First-principles data

[r²SCAN] trigonal Sn2Ti5B8 (P-3m1): atomic volume = 11.0 Å3/atom
[r²SCAN] NiIn3 (P-3m1): density = 7.75 g/cm³, energy relative to competing phases = 17 meV atom⁻¹, E_coh = 3.10 eV atom⁻¹, D(EF) = 0.45 per eV per atom
[r²SCAN] orthorhombic Ni2Ca2O5 (Pbam): net magnetic moment μ = 0.00 μB per atom
[r²SCAN] tetragonal NbHf5Sc2N8 (I4/mmm): energy relative to competing phases = 39 meV atom⁻¹, D(EF) = 0.30 per eV per atom
[r²SCAN] monoclinic AlScZnO4 (P2/m): E_form = -3.00 eV atom⁻¹
[HSE06] CuTi5TaO13 (Cm): net magnetic moment μ = 0.00 μB per atom
[r²SCAN] orthorhombic yttrium oxyborate (Cmc21): G = 71 GPa, Young modulus = 184 GPa
[r²SCAN] InGaN2 (P3m1): theoretical electronic band gap = 0.44 eV; vs experimental value: In0.5Ga0.5N (alloy, wurtzite, P63mc): band gap = 1.75 eV (film, 295 K, optical absorption)